When PdCoSi4 (space group No. 123) is calculated with SevenNet-l3i5 (machine-learned potential) (remark: doubtful: it relaxed to a cell whose proportions differ from the given one's by over 8%), the elastic constant C44 is 30.50 GPa.

We ran PBE on Ga2PSb (space group No. 115) (remark: doubtful) and found that its elastic constant C44 is 41.27 GPa, its Hill-averaged Poisson ratio is 0.257, its H_V (empirical estimate) is 4.814 GPa, its polycrystalline longitudinal elastic wave velocity v_l is 4.500 km s⁻¹, its S-wave velocity of the polycrystalline material is 2.572 km s⁻¹ and its Debye temperature derived from elastic moduli is 290.4 K.

When Mg3Zn3S5Se (space group P3m1) is calculated with PET-MAD-S 1.6 (machine-learned potential), the elastic constant C44 is 20.73 GPa, the Hill-averaged Poisson ratio is 0.324, the polycrystalline longitudinal elastic wave velocity v_l is 5.467 km s⁻¹, the S-wave velocity of the polycrystalline material is 2.791 km s⁻¹ and the Debye temperature derived from elastic moduli is 334.1 K.

We ran MACE-MPA-0 (machine-learned potential) on BaPbO2S (space group P4/mmm) and found that its elastic constant C44 is 16.61 GPa, its Hill-averaged Poisson ratio is 0.264, its polycrystalline longitudinal elastic wave velocity v_l is 3.584 km s⁻¹, its S-wave velocity of the polycrystalline material is 2.031 km s⁻¹ and its Debye temperature derived from elastic moduli is 245.8 K.

We ran SevenNet-l3i5 (machine-learned potential) on AuGaSe2 (space group No. 156) and found that its elastic constant C44 is 6.32 GPa.

When In2GaAlSb4 (space group P3m1) is calculated with PBEsol, the elastic constant C44 is 18.92 GPa.

When AuPS4 (space group No. 82) is calculated with PET-OMAD-S (machine-learned potential) (remark: doubtful: it relaxed to a cell whose proportions differ from the given one's by over 8%), the elastic constant C44 is 21.09 GPa, the Hill-averaged Poisson ratio is 0.226, the polycrystalline longitudinal elastic wave velocity v_l is 3.220 km s⁻¹, the S-wave velocity of the polycrystalline material is 1.915 km s⁻¹ and the Debye temperature derived from elastic moduli is 227.0 K.

When MoRh3 (space group No. 221) is calculated with PBEsol, the elastic constant C44 is 201.7 GPa, the Hill-averaged Poisson ratio is 0.265, the polycrystalline longitudinal elastic wave velocity v_l is 6.600 km s⁻¹, the S-wave velocity of the polycrystalline material is 3.735 km s⁻¹ and the Debye temperature derived from elastic moduli is 515.2 K.

In the lab, AlAs (F-43m) shows a Poisson's ratio of 0.27 and a longitudinal speed of sound of 5.7 km/s (approximate, derived from GaAs/AlAs superlattice line frequencies with elastic model, along growth axis, Raman folded acoustic phonons). In the lab, AlAs (sphalerite, F-43m) shows a Debye temperature of 417 K. In the lab, AlAs (zincblende, F-43m) shows a Knoop hardness of 505 kgf/mm², or 4.95 GPa (300 K). We ran PET-OMAD-S (machine-learned potential) on wurtzite AlAs and found that its elastic constant C44 is 29.52 GPa, its Hill-averaged Poisson ratio is 0.285, its H_V (empirical estimate) is 5.333 GPa, its polycrystalline longitudinal elastic wave velocity v_l is 5.636 km s⁻¹, its S-wave velocity of the polycrystalline material is 3.091 km s⁻¹ and its Debye temperature derived from elastic moduli is 361.4 K.

When TiMnFe4 (space group No. 187) is calculated with MACE-MPA-0 (machine-learned potential), the elastic constant C44 is 73.48 GPa.

We ran MACE-MPA-0 (machine-learned potential) on RuCoNiSi6 (space group No. 156) and found that its elastic constant C44 is 41.80 GPa, its Hill-averaged Poisson ratio is 0.406, its polycrystalline longitudinal elastic wave velocity v_l is 6.412 km s⁻¹, its S-wave velocity of the polycrystalline material is 2.550 km s⁻¹ and its Debye temperature derived from elastic moduli is 358.5 K.

We ran SevenNet-l3i5 (machine-learned potential) on WRu2Al (space group P4/mmm) (remark: doubtful: it relaxed to a cell whose proportions differ from the given one's by over 8%) and found that its elastic constant C44 is 73.71 GPa and its Hill-averaged Poisson ratio is 0.388.

We ran PBE on NbPbS2 (space group No. 194) and found that its elastic constant C44 is 7.46 GPa and its Hill-averaged Poisson ratio is 0.335.

When Cd2Hg2S3Se (space group P3m1) is calculated with Stillinger-Weber (force field), the elastic constant C44 is 26.40 GPa, the Hill-averaged Poisson ratio is 0.288, the polycrystalline longitudinal elastic wave velocity v_l is 3.933 km s⁻¹, the S-wave velocity of the polycrystalline material is 2.146 km s⁻¹ and the Debye temperature derived from elastic moduli is 241.5 K.

When RuFe3Sn4 (space group R3) is calculated with PET-OMat-S (machine-learned potential), the elastic constant C44 is 35.72 GPa, the Hill-averaged Poisson ratio is 0.293, the polycrystalline longitudinal elastic wave velocity v_l is 3.846 km s⁻¹, the S-wave velocity of the polycrystalline material is 2.079 km s⁻¹ and the Debye temperature derived from elastic moduli is 267.6 K.

We ran SevenNet-0 (machine-learned potential) on WV2CrN4 (space group P-3m1) and found that its elastic constant C44 is 37.83 GPa, its Hill-averaged Poisson ratio is 0.381, its polycrystalline longitudinal elastic wave velocity v_l is 6.509 km s⁻¹, its S-wave velocity of the polycrystalline material is 2.856 km s⁻¹ and its Debye temperature derived from elastic moduli is 459.0 K.

When Sc2YAlO6 (space group R3) is calculated with MACE-MPA-0+D3(BJ) (machine-learned potential), the elastic constant C44 is 86.94 GPa, the Hill-averaged Poisson ratio is 0.281, the polycrystalline longitudinal elastic wave velocity v_l is 7.892 km s⁻¹, the S-wave velocity of the polycrystalline material is 4.359 km s⁻¹ and the Debye temperature derived from elastic moduli is 644.4 K.

We ran PET-OMAD-S+D3(BJ) (machine-learned potential) on W4S7Te (space group P3m1) and found that its elastic constant C44 is 27.57 GPa and its Hill-averaged Poisson ratio is 0.230.

As measured, TiNbCN (alloy, Fm-3m) has a Poisson's ratio of 0.22 (sound velocity). We ran PET-OMat-S (machine-learned potential) on TiNbCN (space group P4/mmm) and found that its elastic constant C44 is 149.1 GPa, its Hill-averaged Poisson ratio is 0.251, its polycrystalline longitudinal elastic wave velocity v_l is 8.896 km s⁻¹, its S-wave velocity of the polycrystalline material is 5.132 km s⁻¹ and its Debye temperature derived from elastic moduli is 772.0 K.

When ScCuTe2 (space group No. 156) is calculated with SevenNet-l3i5 (machine-learned potential), the elastic constant C44 is 16.12 GPa, the Hill-averaged Poisson ratio is 0.365, the polycrystalline longitudinal elastic wave velocity v_l is 3.732 km s⁻¹, the S-wave velocity of the polycrystalline material is 1.722 km s⁻¹ and the Debye temperature derived from elastic moduli is 194.3 K.

Experimentally, ZrN (Fm-3m) has a C44 of 138 GPa (295 K, neutron scattering), a Poisson's ratio of 0.25 and a Debye temperature of 515 K (calorimetric, heat capacity). When B1 ZrN is calculated with LDA, the elastic constant C44 is 129.1 GPa, the Hill-averaged Poisson ratio is 0.250, the polycrystalline longitudinal elastic wave velocity v_l is 8.236 km s⁻¹, the S-wave velocity of the polycrystalline material is 4.753 km s⁻¹ and the Debye temperature derived from elastic moduli is 694.4 K.

We ran PET-MAD-S 1.6 (machine-learned potential) on HfNbAlC (space group P-3m1) and found that its elastic constant C44 is 130.6 GPa, its Hill-averaged Poisson ratio is 0.195, its polycrystalline longitudinal elastic wave velocity v_l is 6.048 km s⁻¹, its S-wave velocity of the polycrystalline material is 3.721 km s⁻¹ and its Debye temperature derived from elastic moduli is 491.2 K.

When MgScGaO4 (space group No. 160) is calculated with SevenNet-l3i5 (machine-learned potential), the elastic constant C44 is 70.45 GPa, the Hill-averaged Poisson ratio is 0.318, the polycrystalline longitudinal elastic wave velocity v_l is 7.527 km s⁻¹, the S-wave velocity of the polycrystalline material is 3.892 km s⁻¹ and the Debye temperature derived from elastic moduli is 573.0 K.

We ran MACE-MPA-0 (machine-learned potential) on Mg2CdZnO4 (space group No. 123) and found that its elastic constant C44 is 77.57 GPa, its Hill-averaged Poisson ratio is 0.296, its polycrystalline longitudinal elastic wave velocity v_l is 6.590 km s⁻¹, its S-wave velocity of the polycrystalline material is 3.545 km s⁻¹ and its Debye temperature derived from elastic moduli is 529.4 K.

When Zn2STe (space group No. 156) is calculated with Stillinger-Weber (force field), the elastic constant C44 is 28.07 GPa, the Hill-averaged Poisson ratio is 0.330, the polycrystalline longitudinal elastic wave velocity v_l is 5.376 km s⁻¹, the S-wave velocity of the polycrystalline material is 2.708 km s⁻¹ and the Debye temperature derived from elastic moduli is 312.2 K.

We ran PET-MAD-S 1.6 (machine-learned potential) on Si3Ge2Sn (space group P3m1) and found that its elastic constant C44 is 34.67 GPa, its Hill-averaged Poisson ratio is 0.264, its H_V (empirical estimate) is 5.870 GPa, its polycrystalline longitudinal elastic wave velocity v_l is 5.409 km s⁻¹, its S-wave velocity of the polycrystalline material is 3.065 km s⁻¹ and its Debye temperature derived from elastic moduli is 355.3 K.

We ran PET-OMat-S (machine-learned potential) on Cs2NaGaCl6 (space group No. 123) and found that its elastic constant C44 is 6.52 GPa.

In experiments on Sr (fcc, Fm-3m), the Poisson's ratio is 0.28 (polycrystal). When Sr (space group No. 229) is calculated with r²SCAN, the elastic constant C44 is 11.23 GPa and the Hill-averaged Poisson ratio is 0.328.

We ran PET-OMat-S (machine-learned potential) on SnGe2Si7 (space group No. 160) and found that its elastic constant C44 is 44.04 GPa.

When SrSnHf2O6 (space group No. 123) is calculated with SevenNet-l3i5 (machine-learned potential), the elastic constant C44 is 58.30 GPa, the Hill-averaged Poisson ratio is 0.291, the polycrystalline longitudinal elastic wave velocity v_l is 5.928 km s⁻¹, the S-wave velocity of the polycrystalline material is 3.220 km s⁻¹ and the Debye temperature derived from elastic moduli is 441.6 K.

We ran SevenNet-l3i5 (machine-learned potential) on Mg3Cu2O5 (space group No. 139) and found that its elastic constant C44 is 84.23 GPa, its Hill-averaged Poisson ratio is 0.315, its polycrystalline longitudinal elastic wave velocity v_l is 7.231 km s⁻¹, its S-wave velocity of the polycrystalline material is 3.755 km s⁻¹ and its Debye temperature derived from elastic moduli is 589.4 K.

In the lab, ScAlO3 (Pnma) shows a longitudinal speed of sound of 9.25 km/s (polycrystal, bulk density 4.15 g/cm3). In the lab, ScAlO3 (perovskite, Pnma) shows a transverse speed of sound of 5.72 km/s (isotropic aggregate). We ran MACE-MPA-0+D3(BJ) (machine-learned potential) on ScAlO3 (space group R32) and found that its elastic constant C44 is 94.56 GPa, its Hill-averaged Poisson ratio is 0.281, its polycrystalline longitudinal elastic wave velocity v_l is 9.201 km s⁻¹, its S-wave velocity of the polycrystalline material is 5.078 km s⁻¹ and its Debye temperature derived from elastic moduli is 778.7 K.